Simulation summary

formula  space group  functional  remark  volume [Å³/atom]  measured
LiMg₇  Im3̄m  DFT-PBE  -  22.3  -
NaBiS₂  Fdd2  DFT (LDA)  doubtful  22.6  -
Al₈AsP₃Sb₄  I4̄m2  PET-MAD-S 1.6 (machine-learned potential)  -  25.1  -
Mg₃ZnCd₂S₃Se₃  P31m  SevenNet-l3i5+D3(BJ) (machine-learned potential)  -  24.4  -
InGaS3  R3c  PET-OMat-S (machine-learned potential)  -  20.8  -
AsPTe₃  C2/m  PET-OMAD-S+D3(BJ) (machine-learned potential)  -  24.5  -
orthorhombic NiGe  -  DFT (LDA)  -  12.7  volume 13.40 Å³/atom (diffraction)
MgIn₃  R3̄m  DFT-r2SCAN  -  24.3  -
CsPbCl3  R3m  DFT-PBEsol  -  35.5  CsPbCl3 (Pm-3m): volume 35.22 Å³/atom (diffraction)
Zr₄PtPd₃Si₄  Pm  PET-OMat-S (machine-learned potential)  -  16.6  -
GeSi₂N₄  Pm  DFT-PBEsol  -  11.1  -
B2 CoGa  -  DFT-PBE  -  12.1  volume 11.98 Å³/atom (diffraction)
Y3InN4  Pmmm  revPBE  -  14.6  -
PdNiSi2  Pmn21  DFT-PBE  -  13.7  -
VReB₄  P6̄m2  DFT-PBEsol  -  8.8  -
CoAu₃  Pm3̄m  DFT-PBE  not the ground state  16.7  -